Calculated properties

Calculations on Li2TaNbO6 (C2) (+1% biaxial strain in the (100) plane, other dimensions held) with PBEsol yield a m_h* (harmonic average over directions) of 1.500 mₑ, an E_strained − E_unstrained of 0.875 meV per atom and a mean in-plane stress σ_∥ (positive = tensile) of 1.649 GPa. Calculations on B1 germanium carbide (-3% isotropic strain within the (001) plane) with r2SCAN yield a N(E) within ~0.2 eV of E_F of 0.368 states/eV per atom, a Fermi-surface average of v_F of 6.877 10⁵ m/s, an E_strained − E_unstrained of 18.79 meV per atom and a mean in-plane stress σ_∥ (positive = tensile) of -9.900 GPa. With PBE, we obtain for Ni3Ag3Ga2 (Pmmm, #47) a density of 9.269 g/cc, an average nearest-neighbour interatomic distance of 2.639 Å, a cell length a of 3.734 Å, a unit cell dimension b of 3.958 Å, a c of 7.747 Å and an average Ni-site bond length (first coordination sphere) of 2.758 Å. Calculations on wurtzite indium phosphide (P63mc, #186) with PBE+D3(BJ) yield a calculated energy band gap of 0.60 eV. When InP (P63mc) is measured, the band gap is 1.42 eV (nanostructure, 300 K, photoluminescence). With MACE-MPA-0 (machine-learned potential), we obtain for ZrTi3Se8 (P-4m2) (+1% biaxial strain in the (100) plane) a V/N of 25.0 Å^3/atom. Calculations on ZrHfO4 (P-4m2, #115) (-1% isotropic strain within the (001) plane) with HSE06@PBE yield a calculated energy band gap of 6.35 eV. Calculations on Al4B4N7Sb (Pmm2, #25) with LDA yield a N(E) within ~0.4 eV of E_F of 0.060 states/eV per atom. With r2SCAN, we obtain for SnSi7C8 (Cm) (+3% shear strain between [001] and [010]) an electron effective mass of 0.35 mₑ. With r2SCAN, we obtain for AlB2-type TaB2 (P6/mmm) a C13 of 209.0 GPa, a C33 of 470.6 GPa, a C44 of 220.1 GPa, a Poisson's ratio from the Hill-averaged bulk and shear moduli of 0.230, a polycrystalline P-wave velocity of 6.960 km s⁻¹ and a v_t (polycrystal) of 4.121 km s⁻¹. With PBE, we obtain for TiCoSi (P-62m) (-1% uniaxial strain along [1-100]) a N(E) within ~0.2 eV of E_F of 0.734 states/eV per atom, an E_strained − E_unstrained of 1.007 meV per atom and a uniaxial stress (+ tensile, − compressive) of -2.421 GPa. Calculations on perovskite potassium tantalate with rVV10 (remark: doubtful) yield a m_h* (harmonic average over directions) of 1.520 mₑ. With PBEsol, we obtain for antifluorite Li2Te (Fm-3m) a cell length a of 6.447 Å, a density of 3.507 g/cc, an average nearest-neighbour interatomic distance of 2.792 Å, a shortest Li–neighbor distance in the first coordination shell of 2.792 Å and a maximum first-shell bond length around lithium of 2.792 Å. When it is measured, a = 6.517 Å and the density is 3.39 g/cm³ (fluorite, X-ray). Calculations on a freestanding sheet of SnBiSbTe4 (in-plane uniaxial ε = +2%, ⊥ shortest lattice translation) with LAK yield a m_h* (harmonic average over directions) of 0.351 mₑ. Calculations on AgFeO2 (silver ferrite) (Cmcm, #63) with LDA yield a magnetic moment of 0.00 Bohr magnetons per atom. With SCAN, we obtain for a freestanding sheet of WSSe (remark: doubtful) an IP of 5.42 eV. Calculations on hcp thallium (-0.5% isotropic strain within the (0001) plane) with PET-OMAD-S (machine-learned potential) yield an E_strained − E_unstrained of 0.206 meV per atom and a mean in-plane stress σ_∥ (positive = tensile) of -0.235 GPa. Calculations on L11 NiCu (at 2 gigapascals) with LDA yield a DOS at the Fermi level of 0.762 states/eV per atom and a Fermi-surface average of v_F of 3.950 10⁵ m/s. With HSE06, we obtain for cubic perovskite strontium hafnate (at 3 gigapascals) a calculated energy band gap of 5.31 eV. In the lab, SrHfO3 (cubic perovskite, Pm-3m) at ambient pressure shows a band gap of 6.1 eV. With PBEsol, we obtain for Pt6CuSi (P4/mmm, #123) (at 1.5 gigapascals) a calculated energy band gap of 0.00 eV. Calculations on Cu3Pd3Sb2 (I-4m2, #119) with MACE-MPA-0 (machine-learned potential) yield an enthalpy of formation of -0.22 eV per atom. Calculations on CrB-type strontium monosilicide with PBE yield a N(E) within ~0.2 eV of E_F of 0.379 states/eV per atom and a Fermi-surface average of v_F of 3.842 10⁵ m/s. With MACE-MPA-0 (machine-learned potential), we obtain for Mn2CoNiP2 (Pmn21) (+4.5% biaxial strain in the (001) plane) an E_strained − E_unstrained of 33.01 meV per atom and a mean in-plane stress σ_∥ (positive = tensile) of 9.280 GPa. With rev-vdW-DF2, we obtain for MoSnS2Te2 (P-6m2, #187) (at 4.5 gigapascals) a cell length a of 3.522 Å, a c of 12.14 Å, a density of 6.799 g/cc, an average nearest-neighbour interatomic distance of 2.661 Å, a shortest Mo–neighbor distance in the first coordination shell of 2.714 Å and a maximum first-shell bond length around molybdenum of 2.714 Å. Calculations on MgAg2SiTe4 (I-4, #82) with MACE-MPA-0 (machine-learned potential) (remark: without LO-TO splitting) yield a highest optical phonon frequency at Γ of 301 cm⁻¹.